MACE-MPA-0+D3(BJ) (machine-learned potential) predicts that orthorhombic LuGeNO2 (Imma) (remark: without LO-TO splitting) has a top zone-centre optical mode of 740 1/cm.

r2SCAN predicts that rhombohedral MoRu4Co (R3) (+1.6% (0001) biaxial strain, out-of-plane dimension fixed) (remark: without LO-TO splitting) has a top zone-centre optical mode of 231 1/cm.

MACE-MPA-0 (machine-learned potential) predicts that cubic Mn2CoGe (F-43m) ([110], [001] shear strain component = +3%) (remark: without LO-TO splitting) has a top zone-centre optical mode of 253 1/cm.

PBEsol predicts that trigonal Sr3Ti2SnO9 (P-3m1) (remark: without LO-TO splitting) has a top zone-centre optical mode of 823 1/cm.

r2SCAN gives rhombohedral Ag3TiF7 (R3m) (+1% [11-20] uniaxial strain) (remark: without LO-TO splitting) a top zone-centre optical mode of 547 1/cm.

r2SCAN gives rhombohedral MgCd2Hg2Te5 (R3m) (+2% (0001) biaxial strain) (remark: without LO-TO splitting) a top zone-centre optical mode of 252 1/cm.

r2SCAN predicts that orthorhombic Ge5Sn (Imm2) (remark: without LO-TO splitting) has a top zone-centre optical mode of 284 1/cm.

PBEsol predicts that niggliite (PtSn) (+1.5% (0001) biaxial strain, out-of-plane dimension fixed) (remark: without LO-TO splitting) has a top zone-centre optical mode of 185 1/cm.

r2SCAN+D3(BJ) predicts that trigonal ZrTiSnS6 (P3m1) (+2% [11-20] uniaxial strain) (remark: without LO-TO splitting) has a top zone-centre optical mode of 370 1/cm.

PET-OMat-S (machine-learned potential) predicts that tetragonal AgHg2GaS4 (I-42m) (-1% (001) biaxial strain) (remark: without LO-TO splitting) has a top zone-centre optical mode of 309 1/cm.

HSE06 gives B1 HfC (+1.5% [110] uniaxial strain) (remark: without LO-TO splitting) a top zone-centre optical mode of 432 1/cm.

r2SCAN gives tetragonal Sr2BiH2 (I4/mmm) (same cell size and shape as Sr2BiF2) (remark: without LO-TO splitting) a top zone-centre optical mode of 928 1/cm.

Tersoff (force field) gives tetragonal GaAs (P42/mnm) (+3.6% (001) biaxial strain, out-of-plane dimension fixed) (remark: without LO-TO splitting) a top zone-centre optical mode of 366 1/cm. Experiment gives unstrained GaAs (F-43m) a highest zone-centre phonon of 267.5 cm⁻¹ (zone-centre TO phonon).

SevenNet-0 (machine-learned potential) predicts that rhombohedral MgPO3 (R-3) (remark: without LO-TO splitting) has a top zone-centre optical mode of 633 1/cm.

PBEsol gives magnesite (MgCO3) (R-3c) (remark: without LO-TO splitting) a top zone-centre optical mode of 1448 1/cm. Experiment gives it a highest zone-centre phonon of 1446 cm⁻¹ (single crystal, Raman).

MACE-MPA-0 (machine-learned potential) gives cubic ZrTaMo2 (Fm-3m) (remark: without LO-TO splitting) a top zone-centre optical mode of 185 1/cm.